PbB5O7F3 (Cmc21): theory against experiment

Volume. Calculations give 11.13 Å³/atom with r²SCAN. Experiment gives 11.08 Å³/atom (296 K, diffraction).